Computed values

LC-ωPBE run on NaLiTe in P4/nmm finished: calculated minimum direct band gap = 7.760 eV
hybrid DFT (HSE06) run on wurtzite BeO in P63mc finished: calculated minimum direct band gap = 9.622 eV [experimental value: band gap = 10.6 eV (wurtzite)]
B1WC run on Sr2TaNbO7 in Cm, -4.5% biaxial strain in the (001) plane finished: calculated minimum direct band gap = 5.789 eV
BLYP run on SrHgF4 in P4/mmm finished: calculated minimum direct band gap = 2.623 eV